Calculated properties

KNa2AlH6 (space group R3), element: Na, temperature: 600, vacancies: 2 by PET-MAD corrected by r2SCAN, by classical dynamics → Na diffusion activation energy Ea (2% of Na sites vacant, MD with a DFT-corrected MLIP) 0.40 eV
GaAs-based alloy (GaSb fraction: 50%, dopant: Mg, doping level: 10^19.5/cm³, growth temp.: 550 °C, anion share: 0.3) by our DFT code (r2SCAN) → log10 of the hole concentration in cm⁻³ 19.50, acceptor transition level relative to the VBM 0.0155 eV, log₁₀ of the concentration of compensating charges in cm⁻³ 14.49, supersaturation of the dopant 0.131 eV
calcite-type GaBO3 (space group R-3c) by r2SCAN+rVV10 → volume per atom 8.5 Å^3/atom; vs experiment: volume = 8.53 Å³/atom (100 K, diffraction)
YbNiGa (space group Pnma) by DFT-r2SCAN → volume per atom 17.4 Å^3/atom
Ti2AlSi3 (space group Amm2), (001) surface by DFT-r2SCAN → DFT-r2SCAN adsorption energy of atomic hydrogen 0.24 eV
Ba4IrPt3 (space group P-3m1) by DFT-r2SCAN → net spin moment 0.00 μB/atom
La3ThCN3 (space group Pm-3m) by DFT-r2SCAN → theoretical band gap 0.00 eV
(100)-oriented La3SnB surface (space group Pm-3m) by r2SCAN+rVV10 → specific surface energy 0.92 J m⁻²
AuCu3-type YIn3 by r2SCAN+rVV10 → heat of formation -0.55 eV/atom
Li2SrCaH6 (space group Fm-3m) by DFT-r2SCAN → net spin moment 0.00 μB/atom
diamond (C), doped with 10^20.27 cm⁻³ B, grown at 1700 °C by HSE06 (33% exact exchange in cubic BN) defect energies in mass action (remark: an upper limit) → log₁₀ of the concentration of compensating charges in cm⁻³ 12
chalcopyrite InGaP2 (space group I-42d) by DFT-HSE06 → theoretical minimum direct band gap 2.04 eV; vs experiment: InGaP2 (alloy, F-43m): band gap = 1.9 eV (295 K)
(0001)-oriented Zr9Pb2C8 surface (space group R-3m) by r2SCAN+rVV10 → vacuum work function 4.90 eV
CaCeBi2O6 (space group Pm) by DFT-r2SCAN → volume per atom 17.7 Å^3/atom
SrB4N4Te (space group P2_1/m) by DFT-HSE06 → theoretical minimum direct band gap 2.21 eV
TiCoGa4Al (space group P4/mmm) by BEEF-vdW → volume per atom 15.6 Å^3/atom
(112)-oriented AgBiCr2O8 surface (space group I-4) by band alignment in G0W0 (on r2SCAN's bands) → G0W0 ionization potential 7.65 eV, G0W0 electron affinity 5.23 eV
BaTeI (space group Immm) by rev-vdW-DF2 → heat of formation -1.42 eV/atom
La3Ni4 (space group R-3m) by DFT-PBE → heat of formation -0.31 eV/atom
ScNi3Ru3P4 (space group Pm) by DFT-r2SCAN → net spin moment 0.00 μB/atom
Rh3Pt layer on the (0001) face of ruthenium held at 250 °C and 1000 Pa by VASP (RPBE) (remark: counted from water less hydrogen) → energy of oxygen in the adsorbed state 0.82 eV
(13-41)-oriented BaNi12Be6 surface (space group R-3m), nonmagnetic calculation by DFT-r2SCAN → vacuum work function 4.29 eV
(111)-oriented LaYNi4 surface (space group F-43m), nonmagnetic calculation by r2SCAN+rVV10 → specific surface energy 1.44 J m⁻²
RbLiZnO2 (space group C2/c) by DFT-r2SCAN → heat of formation -1.65 eV/atom
BaPt2Al2 (space group P4/nmm), (103) surface by DFT-r2SCAN → specific surface energy 0.84 J m⁻²
Si: the Si(001) surface with 1 F, 1 Si and 1 H added, structure b19895 by our DFT code (PBEsol) → relative energy (starting structure = 0) 0.64 eV
Ac2Ni2Hg (space group Cmmm) by r2SCAN+rVV10 → theoretical band gap 0.00 eV
lanthanum oxysulfate (La2O2(SO4)) (space group C2/c) by DFT-r2SCAN → EST(h⁺) 0.76 eV, hole polaron level above the VBM 2.14 eV
TiGeSe (space group P4/nmm), compare: mixture by DFT-PBEsol → electronic band gap from the PBE functional revised for solids (PBEsol) 0.00 eV
(10-10)-oriented Rh2PbTe surface (space group P-6m2) by RPBE → RPBE adsorption energy of O 1.44 eV, RPBE-calculated adsorption energy E_ads for OH 0.51 eV, E_ads(O) − E_ads(OH) (RPBE) 0.93 eV
InAlTeO6 (space group P312), ion: Cr3+, site: In by NEVPT2 → Cr³⁺ ⁴T2 band energy 1.56 eV, energy of the ⁴T1(F) ligand-field band of trivalent chromium 2.47 eV
(010)-oriented BaCd2I6 surface (space group Cmmm) by r2SCAN+rVV10 → specific surface energy 0.12 J m⁻²